First-principles data

Compound  Space group  lab value  Method  Result
ordered GaAs$_{0.8}$Sb$_{0.2}$  I-4m2  -  GFN1-xTB (tight binding)  elastic stiffness coefficient c$_{44}$ 33.49 GPa
ceria  P4$_{2}$/mnm  CeO2 (Fm-3m): volume 13.20 Å³/atom (diffraction)  r2SCAN meta-GGA  V/N 15.7 Å³ per atom